DFT results

MgZn2SSe2 (I-4m2) by PBEsol+D3 => hole effective mass mh* harmonically averaged over directions 0.335 m0
TiIrPtNi (Pmmm) by PBEsol => N(E) within ~0.2 eV of EF 0.772 states/eV per atom, Fermi-surface average of vF 2.836 10⁵ m/s, shear modulus (VRH average) 140.1 GPa, Hill-averaged Young's modulus 357.8 GPa, Poisson's ratio (Voigt–Reuss–Hill average) 0.278, longitudinal acoustic velocity (polycrystalline average) 5.458 km s⁻¹
AgAl₅ intermetallic (Pmmm) by vdW-DF-cx => computed E_gap 0.00 eV
AuNiO2 (P63/mmc) by HSE06 => N(E) within ~0.2 eV of EF 0.307 states/eV per atom, electron spin polarization in an energy window around EF 78.98 %, maximum atom-resolved spin moment 1.434 μB
cubic spinel zinc orthogermanate by PBEsol => ⟨ε∞⟩ 4.680, directionally averaged long-wavelength refractive index 2.163, optical birefringence (extraordinary minus ordinary) 0.000; vs lab value: Zn2GeO4 (R-3): refractive index 1.802 (at 589 nm, greatest principal value)
Al5P2Sb3 (R3m) by PBEsol => average electron effective mass 0.15 m0
Ti₂GaSb₃ (titanium gallium antimonide) (P4̄m2) by PBEsol => lowest q = 0 optical phonon frequency ν_opt (minus sign if imaginary) 89.86 1/cm, 300 K lattice-scattering resistivity in the basal plane 21.35 micro-ohm cm, phonon contribution to the c-axis resistivity at room temperature 112.4 micro-ohm cm, electron-phonon coupling constant λ 0.300, electronic mean free path at room temperature 7.896 nm
SiWCN (P3m1) by r2SCAN => ρ0λ within the basal plane 8.559 10⁻¹⁶ Ω m², ρλ product along [001] 17.95 10⁻¹⁶ Ω m²
HfTiO (hafnium titanium oxide) (P3m1) by r2SCAN => computed E_gap 0.00 eV
Sr₆SnS₈ (strontium tin sulfide) (Fm3̄m) by SCAN => computed smallest direct gap 1.465 eV
Hg3Se2Cl2 (I213) by SCAN => computed smallest direct gap 2.113 eV; vs lab value: band gap 3.2 eV (diffuse reflectance)
magnesium fluorotitanate (Fm3̄m) by SevenNet-0+D3(BJ) (machine-learned potential) => V/N 14.5 A^3/atom
V2MoO8 (Cmm2), -2.25% uniaxial strain along [010], other dimensions held by GW (G0W0 from HSE06) => computed E_gap 2.70 eV
CsLi2BiBr6 (R-3) by r2SCAN => hole effective mass mh* harmonically averaged over directions 2.321 m0
BaSrSb (P4/nmm) by PBEsol (remark: doubtful) => Drude plasma frequency for light polarized along c 2.827 eV
CrRh₄ intermetallic (I4/m), -0.5% uniaxial strain along [100] by MGGAC => N(E) within ~0.2 eV of EF 0.948 states/eV per atom, electron spin polarization in an energy window around EF 24.50 %, maximum atom-resolved spin moment 3.055 μB
LaBiO₂Se (I4mm) by HSE06 => computed E_gap 2.23 eV
RbCrSe₂ (rubidium chromium selenide) (I4̄m2) by SevenNet-0 (machine-learned potential) (remark: doubtful: it relaxed to a cell whose proportions differ from the given one's by over 8%) => elastic stiffness c44 9.65 GPa, Poisson's ratio (Voigt–Reuss–Hill average) 0.301, longitudinal acoustic velocity (polycrystalline average) 2.840 km s⁻¹, S-wave velocity of the polycrystalline material 1.516 km s⁻¹, Debye temperature ΘD from the average sound velocity 163.2 K
MgHgSe₂ (magnesium mercury selenide) (Pmn2₁) by HSE06 => unit cell dimension a 3.950 Å, cell length b 8.126 Å, length of lattice vector c 6.412 Å, density ρ 6.178 g/cm³, mean NN distance 2.564 Å
RbTaF6 (Fm-3m), +1% uniaxial strain along [111] by vdW-DF-C09 => V/N 24.3 A^3/atom
GaAl2N3 (Immm), -2.4% uniaxial strain along [010] by PBEsol (remark: without LO-TO splitting) => highest Γ-point phonon frequency 684 1/cm
NaBZrO₄ (I4̄) by RPA@r2SCAN => E_f -2.79 eV/atom
GeSn₂S₅Se (P3m1) by LDA => E_f -0.46 eV/atom
CsKHgTe (cesium potassium mercury telluride) (F4̄3m) by MS-B86bl (remark: doubtful) => average electron effective mass 0.42 m0
Pb₂ZnO₂I₂ (C2/m) by r2SCAN+rVV10 (remark: without LO-TO splitting) => highest Γ-point phonon frequency 543 1/cm
Cd₃Hg₂Te₅ (cadmium mercury telluride) (Imm2) by r2SCAN+D3(BJ)-ATM => average electron effective mass 0.04 m0
Sc₅InN₆ (scandium indium nitride) (P3̄m1) by B3PW91 => computed smallest direct gap 2.706 eV
CsKPdC2 (P3m1) by LDA => incompressibility 40 GPa
layered perovskite LiLaTiO₄ by HSE06 => V/N 12.2 A^3/atom; vs lab value: volume 12.28 Å³/atom (diffraction)
CsAuS₃ (cesium gold sulfide) (C2/c) by r2SCAN => E_f -0.61 eV/atom
MnIn₂S₂Se₂ (P1) by PBEsol (remark: without LO-TO splitting) => highest Γ-point phonon frequency 306 1/cm
La₂PtAu intermetallic (R3̄m) by PET-OMat-S (machine-learned potential) => elastic stiffness c44 28.06 GPa, Poisson's ratio (Voigt–Reuss–Hill average) 0.360, longitudinal acoustic velocity (polycrystalline average) 2.980 km s⁻¹, S-wave velocity of the polycrystalline material 1.393 km s⁻¹, Debye temperature ΘD from the average sound velocity 152.1 K